## Al2PSb in R3m, #160, biaxially strained by -1.6% in the (11-20) plane
GGA-PBEsol results
volume per atom: 24.1 Å³/atom

## AgBaF3 in Pm-3m, #221
GGA-PBEsol results
volume per atom: 18.1 Å³/atom

## bcc Fe, uniaxially strained by +2.25% along [110]
LDA results
volume per atom: 10.5 Å³/atom
lab value: unstrained Fe (Im-3m): volume 11.73 Å³/atom (diffraction)

## zinc-blende GaP in F-43m
GFN1-xTB (tight binding) results
volume per atom: 22.5 Å³/atom
lab value: volume 20.24 Å³/atom (diffraction)

## Hf2ZrGeO8 in Cmmm, #65
GGA-PBEsol results
volume per atom: 11.7 Å³/atom

## HfTiZr2O8 in P-42m, #111
GGA-PBEsol results
volume per atom: 10.7 Å³/atom

## RuSi2 in Fm-3m
LDA results
volume per atom: 14.7 Å³/atom

## GaAlN2 in P3m1, #156, ordered, space group P3m1, 17% unlike pairs
revPBE results
volume per atom: 11.6 Å³/atom

## LaSnAlTiO6 in F-43m, #216, uniaxially strained by -1% along [111]
SCAN results
volume per atom: 11.4 Å³/atom

## GeBi2Te4 in R-3m, #166, biaxially strained by -1% in the (0001) plane
LDA results
volume per atom: 30.3 Å³/atom
lab value: unstrained GeBi2Te4 (R-3m): volume 29.61 Å³/atom (diffraction)

## InN in F-43m
PBE+D3(BJ) results
volume per atom: 15.8 Å³/atom
lab value: InN (P63mc): volume 15.39 Å³/atom (diffraction)

## In3GaPAs3 in Pmm2, #25
GGA-PBEsol results
volume per atom: 26.1 Å³/atom

## InGaN2 in P4/mmm, #123
PET-OMat-S (machine-learned potential) results
volume per atom: 11.6 Å³/atom

## antifluorite K2Se in Fm-3m, #225
GGA-PBEsol results
volume per atom: 36.7 Å³/atom
lab value: volume 37.69 Å³/atom (diffraction)

## HfZr3O8 in Cmmm, #65, at 6 GPa
GGA-PBEsol results
volume per atom: 10.5 Å³/atom

## NaLuTi2O6 in Amm2, #38
WC results
volume per atom: 11.4 Å³/atom